Calculated properties

bare Ru(0001), C atom (in CO; bonded to O, and to 3 Ru of the surface) of reacted W(CO)6 (split into C5O5W (on Ru) and CO (on Ru)), coverage 0.99 per nm² / RPBE ΔSCF on r²SCAN+rVV10 geometries (remark: its lab check passed, but had no case like this; other products may be lower) / core-level C 1s binding energy (from the Fermi level, calibrated to one measured line): 285.03 eV
amorphous InGaZnO4 (a-InGaZnO4), Ga atom (bonded to 4 O; 2.98 Å from the defect) at interstitial H (charge -1; as H on metal; nearest metals Zn at 1.6 Å, In at 2.0 Å, Zn at 2.5 Å, Zn at 2.5 Å and Ga at 3.0 Å) / r2SCAN (remark: such values missed their lab check; a learned potential made the glass; usually not the lowest form at this charge; the sign means little, as η is near 1) / quadrupole coupling C_Q of ⁷¹Ga: 9.3 MHz / field-gradient asymmetry η: 0.98
dissociation of SiBr3N(CH3)2* into SiBr2N(CH3)2* and Br* on Si-terminated hexagonal MoSi2(10-11) / harmonic transition-state theory on optB88-vdW//rev-vdW-DF2 (remark: the same calculation in rev-vdW-DF2 missed its lab check on barriers; the surface itself rearranges; the saddle is mainly another motion than the bond's breaking) / log10 of the backward rate constant in s⁻¹ (300 °C, per site at unit coverages): -3.9
displacement of 2 H2O from aqueous [In(H2O)6]³⁺ by one C6H4NO2⁻ anion to form [In(C6H4NO2)(H2O)4]²⁺, ligand, in any protonation state: picolinate / LC-ωPBE-D3(BJ)/SMD//B3LYP-D4 with no outer waters (remark: the same calculation in ωB97M-V/SMD missed its lab check; the method's mean absolute error on like measurements is 8.8 log units) / log10 of the binding constant at 25 °C: 18.4
alpha-cristobalite SiO2 (101) surface, single silanol coverage 4.9 /nm², reaction O-H* + SiCl4 → O-SiCl3* + HCl (first ligand exchange), 1.63 nm² surface cell / transition-state theory on ωB97M-V//r²SCAN+rVV10 (remark: r2SCAN+rVV10 missed its lab check on barriers) / log10 of the rate of crossing the barrier in s⁻¹ (from the gas at 1 Torr, per free site, 100 °C): -6.3 / log10 of the rate of crossing the barrier in s⁻¹ (from the gas at 1 Torr, per free site, 200 °C): -4.8 / log10 of the rate of crossing the barrier in s⁻¹ (from the gas at 1 Torr, per free site, 300 °C): -3.8 / log10 of the rate of crossing the barrier in s⁻¹ (from the gas at 1 Torr, per free site, 400 °C): -3.1 / log10 of the rate constant of crossing the barrier in s⁻¹ (from the adsorbed state, 100 °C): -0.7 / log10 of the rate constant of crossing the barrier in s⁻¹ (from the adsorbed state, 200 °C): 1.8
gaseous MoCpH(CO)3 / PBE0-D3(BJ) / shortest Mo-C distance (centre to ligand): 1.963 Å / longest Mo-C distance (centre to ligand): 2.377 Å / Mo-H distance (centre to ligand): 1.700 Å / intrinsic atomic orbital charge on the central Mo: 0.47 e / Bader charge on the central Mo: 1.33 e
polar orthorhombic (Pca21) Hf0.5Zr0.5O2 with Zn on 3.12% of the cation sites and compensating vacancies on 1.56% of the O sites, (111) film at -2% biaxial strain, one quasi-random Zr16Hf15ZnO63 cell / r²SCAN+rVV10 (remark: not checked against measurements) / lattice constant a: 5.201 Å / lattice constant b: 5.010 Å / lattice constant c: 5.043 Å
monoclinic HfO2 [P21/c] / HSE06 (as a correction to r²SCAN forces) / lattice constant a: 5.091 Å / lattice constant b: 5.147 Å / lattice constant c: 5.263 Å / lattice angle β: 99.523 °; vs measured: a = 5.116, b = 5.172, c = 5.295 Å (on the paper's own axes)
gas-phase dipolar dissociation e⁻ + Ge(CF3) → Ge⁺ + CF3⁻ + e⁻ / CCSD(T)//ωB97X-D3(BJ) (remark: not checked against measurements) / thermochemical threshold energy at 0 K: 8.59 eV
non-crystalline HfSiO4, one Ne atom, saddle point at the diffusion bottleneck in one simulation cell, ring of 3 Hf + 4 Si + 7 O, center 1.46 Å from the nearest unperturbed host atom, closest contact d(Ne–O) = 2.32 Å / r²SCAN+rVV10 (remark: a learned potential made the glass; the top is approximate, as no saddle converged) / Bader charge of Ne: -0.04 e / largest displacement of an atom of the glass: 0.86 Å / strain energy of the glass: 0.73 eV
amorphous Si3N4 with 4.3×10¹⁴ cm⁻² NH2 and 4.3×10¹⁴ cm⁻² NH, reaction [C5H7O2]* + MoCp2H2 → H* + [C5H7O2]MoH(C5H5)2 (MoCp2H2 = bis(cyclopentadienyl)dihydridomolybdenum) at a full inhibitor layer of acetylacetone (enol) (bound by Hacac + NH2* → C5H7O2* + NH3; 3.4 per nm²), 1.16 nm² supercell, gas pressure 10 Pa / transition-state theory on optB88-vdW//r²SCAN+rVV10 (remark: not checked against measurements; a structure isn't fully relaxed; from a constrained structure, not a true saddle; its edge-sharing tetrahedra may be unusually reactive; one patch of a glass that a learned potential made; the final products' energy is unknown; the slab has a lower form; with estimated vibrations) / log10 of the net rate per site in s⁻¹, ignoring competing reactions (150 °C): -66.6 / log10 of the net rate per site in s⁻¹, ignoring competing reactions (250 °C): -54.2 / log10 of the net rate per site in s⁻¹, ignoring competing reactions (350 °C): -45.8
amorphous In-Ga-Zn oxide (In:Ga:Zn = 5:1:3), Zn atom (with a share of the trapped electrons; neighbours O at 1.95, 2.10 and 2.28 Å; nearest metal In at 2.68 Å; 2.45 Å from the defect) at interstitial H (charge -1; as a hydroxyl; nearest metals Zn at 2.4 Å, Zn at 2.4 Å, In at 2.7 Å, In at 2.7 Å and Ga at 2.7 Å) / LAK on r²SCAN geometries (remark: such values missed their lab check; a learned potential made the glass; it may ionize in a larger cell; metals trap two of the electrons, and in HSE06 such forms are almost never as stable as charge +1) / quadrupole coupling C_Q of ⁶⁷Zn: -23.4 MHz / field-gradient asymmetry η: 0.52
c-Si, Mg on a lattice site, charge 0, spin 1, about C3v symmetry, nucleus: Si with 4 Si at 2.32 to 2.36 Å, 2.32 Å from the atom with the most spin, mean of 3 alike / r²SCAN on HSE06 geometries (remark: the isotropic part lacks core polarization) / isotropic ²⁹Si hyperfine coupling a: 2.06 MHz / axial ²⁹Si hyperfine coupling b (A∥ = a + 2b): -0.86 MHz
polar orthorhombic Hf0.5Zr0.5O2 (space group 29) with a cation-site Ti fraction of 6.25%, film orientation (001), -2% biaxial strain, Hf15Zr15Ti2O64 simulation cell, one quasi-random structure / r²SCAN+rVV10 / effective coordination number of Ti: 6.3 / mean bond length of Ti: 2.020 Å / effective coordination number of Hf: 6.8 / mean bond length of Hf: 2.115 Å / effective coordination number of Zr: 6.8 / mean bond length of Zr: 2.127 Å
Si44N62H26 supercell representing amorphous SiN:H with 20 at% H, reaction Si-H + H2S → Si-SH + H2 of one molecule with one Si-H bond, at one 1.48 Å bond picked as typical, with the attacked Si bonded to 1 H and 3 N, and the leaving H to 1 Si, with the molecule beside it, before it reacts / r²SCAN+rVV10 (remark: the glass is a bond-switching model) / distance from the attacked Si to the leaving H: 1.47 Å / distance from the attacked Si to the molecule's S: 2.64 Å / distance from the molecule's S to the transferred H: 1.34 Å / distance from the leaving H to the transferred H: 2.36 Å
amorphous In2O3 (a-In2O3), O atom (bonded to 3 In; 2.59 Å from the defect) at interstitial H (charge -1; as a hydroxyl; nearest metals In at 2.6 Å, In at 2.7 Å, In at 2.7 Å, In at 2.8 Å and In at 2.9 Å) / LAK on r²SCAN geometries (remark: such values missed their lab check; a learned potential made the glass; it may ionize in a larger cell; metals trap two of the electrons, and in HSE06 such forms are almost never as stable as charge +1) / quadrupole coupling C_Q of ¹⁷O: 4.48 MHz
the reaction SiIOC(CH3)(CHC(CH3)(O))* → acac* + SiI* on Si-terminated CoSi2(111), acac: acetylacetonate / rev-vdW-DF2 (remark: not checked against measurements) / reaction energy (each species adsorbed separately): 0.43 eV
elementary step Ti(NH2)I4* + H* → Ti(NH2)I3* + HI* on N/Ti-terminated TiN(100) / RPBE//rev-vdW-DF2 (remark: this method puts whole depositions too far uphill) / reaction energy (each species adsorbed separately): 0.20 eV
bare Mo(110), reaction AlMe2(OiPr) → AlMe(OiPr)* + Me* (dissociative adsorption), 1.12 nm² cell / rev-vdW-DF2//r²SCAN+rVV10 (remark: r2SCAN+rVV10 missed its lab check on barriers; a higher saddle may lie on the way; the saddle covers only a later part of the step) / activation barrier (from the start of the path): 0.07 eV / transition-state energy (relative to the separated reactants): -2.61 eV / reverse barrier: 0.27 eV
amorphous phase of In-Ga-Zn-O with 1:3:2 cation stoichiometry, O atom (bonded to 1 Ga and 3 Zn at 1.88 to 2.11 Å), quenched sample no. 7, free of defects / LAK on r²SCAN geometries (remark: such values missed their lab check; a learned potential made the glass) / quadrupole coupling C_Q of ¹⁷O: -1.79 MHz
the gas-phase dissociative ionization e⁻ + P2H4 → PH2PH⁺ + H + 2 e⁻, parent molecule: diphosphane / PBE0-D3(BJ)//ωB97X-D3(BJ) (remark: not checked against measurements) / thermochemical threshold energy at 0 K: 11.22 eV
nitrided SiO2 on Si(001), added F atom (bonded to 1 Si at 1.60 Å; 0.1 Å into the amorphous SiO2 from the interface) at a Si dangling bond (backed by three Si) with added F (charge 0; 0.6 Å into the Si from the interface) in a stack / HSE06 (remark: one small model of the interface) / intrinsic-atomic-orbital (IAO) charge of F (ground state): -0.53 e
reaction Ir(MeCp)(chd)* + O* → Ir(cyclo[CH2CHCHCHCHCH])(MeCp)* + OH* on Ir(211), chd: 1,3-cyclohexadiene / harmonic transition-state theory on optB88-vdW//rev-vdW-DF2 (remark: the same calculation in rev-vdW-DF2 missed its lab check on barriers; a pose with a barely broken bond is lower; a much lower path may exist) / log10 of the backward rate constant in s⁻¹ (300 °C, per site at unit coverages): -11.7
IrSn4 [Ccce], r2SCAN-optimized geometry with lattice parameters c < a < b / LAK / mean Fermi velocity: 8.11 ×10⁵ m/s
SiC [P63mc], C on Si's site at the double Shockley stacking fault (6,2) on (0001), 4H polytype, Zhdanov numbers counted towards the Si face, charge 0 / PBEsol on rescaled r²SCAN geometries (VASP) (remark: not checked against measurements) / segregation energy (on the site nearest the fault plane, negative if bound, from the bulk's cubic site): 0.013 eV
nickel–ruthenium neutral-atom pair in isolation, lowest electronic state found, relative to the separated-atom limit / scalar-relativistic Hartree-Fock (remark: not checked against measurements) / interaction energy (0.3 Å apart): 7892.8 eV / interaction energy (0.35 Å apart): 5304.8 eV / interaction energy (0.4 Å apart): 3675.4 eV / interaction energy (0.45 Å apart): 2622.8 eV / interaction energy (0.5 Å apart): 1927.4 eV / interaction energy (0.6 Å apart): 1025.0 eV
AlN(0001) surface with spectator H adatoms away from the reaction site, reaction NH2* + H* → NH* + H2(g) (elimination from an adsorbed fragment; the group's H leaves with the other site's H) at two neighbouring top atoms (Al-NH2 and Al-H), θ_H = 0.75 ML, cell area 1.00 nm² / RPBE//r²SCAN+rVV10 (remark: not checked against measurements; the surface rearranged as it relaxed) / reaction energy (to the separated products): 0.62 eV / reaction energy (to the adsorbed products, before desorption): 0.52 eV / desorption energy of the gaseous product: 0.10 eV
MoP [P-6m2], WC-type, uniaxial tension along [10-10], other stress components relaxed / r2SCAN / distance between the Mo-P neighbours that the load stretches most (at 0% tensile strain): 2.453 Å / distance between the Mo-P neighbours that the load stretches most (at 1% tensile strain): 2.461 Å / distance between the Mo-P neighbours that the load stretches most (at 2.5% tensile strain): 2.472 Å / distance between the Mo-P neighbours that the load stretches most (at 5% tensile strain): 2.493 Å / distance between the Mo-P neighbours that the load stretches most (at 7.5% tensile strain): 2.514 Å / distance between the Mo-P neighbours that the load stretches most (at 10% tensile strain): 2.537 Å
amorphous phase of In-Ga-Zn-O with 1:3:6 cation stoichiometry, Zn atom (bonded to 4 O; 2.23 Å from the defect) at an O vacancy (charge +2; the missing O was bonded to 1 In and 3 Zn; nearest metals Zn at 2.2 Å, In at 2.4 Å, Zn at 2.8 Å, Ga at 3.0 Å and Zn at 3.0 Å) / HSE06 on r²SCAN geometries (remark: such values missed their lab check; a learned potential made the glass) / quadrupole coupling C_Q of ⁶⁷Zn: 16.8 MHz
substitutional Mg on the Hf site in the TiN(001)/m-HfO2(010)/TiN(001) metal–insulator–metal stack, 7-fold O-coordinated site in m-HfO2, 3.2 Å from the electrode's outermost plane at interface 1, 9.4×10¹³ cm⁻² / HSE06 (remark: one site in one model; a hybrid's energy for a metal is a doubtful reference; not checked against measurements) / formation energy at the electrode's Fermi level (against hcp Mg and hcp Hf): 1.03 eV
bare copper(111), tricarbonyl(cycloheptatriene)molybdenum adsorbed, 0.88 nm² supercell / r²SCAN+rVV10 (remark: the adsorbed molecule has a nearly broken bond) / shortest distance from the molecule's C to the surface's Cu: 2.12 Å / shortest distance from the molecule's Mo to the surface's Cu: 2.75 Å / elongation of the molecule's most stretched Mo-C bond on adsorption: 56 % / net Bader charge of the adsorbed molecule: -0.42 e
adlayer of CuCp on Al-terminated θ-CuAl2(001), surface cell area 1.83 nm² / optB88-vdW//rev-vdW-DF2 (remark: not checked against measurements; the surface itself rearranges) / mean formation energy per adsorbate (3.8 per nm², against Cu(s), CH4(g) and H2(g)): 5.46 eV / mean formation energy per adsorbate (4.4 per nm², against Cu(s), CH4(g) and H2(g)): 5.57 eV / mean formation energy per adsorbate (4.9 per nm², against Cu(s), CH4(g) and H2(g)): 5.73 eV / mean formation energy per adsorbate (5.5 per nm², against Cu(s), CH4(g) and H2(g)): 5.87 eV